Crystal & Space group & System & Method & Remark & Ionization potential [eV] & experimental value \\
\hline
Ge4SeS3 & - & sheet & PBE & - & 4.80 & - \\
(110) chalcopyrite CuAlS2 surface & I-42d, no. 122 & 5.7 Å thin film & r2SCAN+D3(BJ) & - & 5.87 & - \\
diamond-cubic Ge & Fd-3m & (111) surface, 6.7 Å film, hydrogen-capped & r2SCAN & - & 4.83 & - \\
(100) t-ZrO2 surface & - & 9.1 Å thin film & revTPSS & - & 5.03 & - \\
(11-20) ordered Mg0.5Zn0.5Te surface & P3m1, no. 156 & 8.9 Å thin film & r2SCAN+rVV10 & - & 5.89 & - \\
SnS2 & - & neutral missing S atom in a sheet, 36-atom host supercell & HSEsol & doubtful & 6.40 & - \\
(11-20) YScAlN3 surface & P3m1, no. 156 & 4.8 Å thin film & PBE & - & 3.46 & - \\
(11-20) GaAlNAs surface & P3m1, no. 156 & 3.5 Å thin film & PBE & - & 5.35 & - \\
ordered GaTe0.25Se0.75 & P2/m, no. 10 & 2D form, thickness of 2 layers & PBE+rVV10L & - & 5.44 & - \\
(10-10) wurtzite ZnO surface & - & 11.2 Å thin film & HSE06@PBE & - & 7.34 & ionisation energy = 8 eV ((10-10) face) \\
(001) anti-PbCl2-type Cs2Se surface & - & 21.4 Å thin film & LDA & - & 3.09 & - \\
GaAs & - & thin film exposing the (110) face, ≈10-Å-thick layer & r2SCAN & - & 5.20 & - \\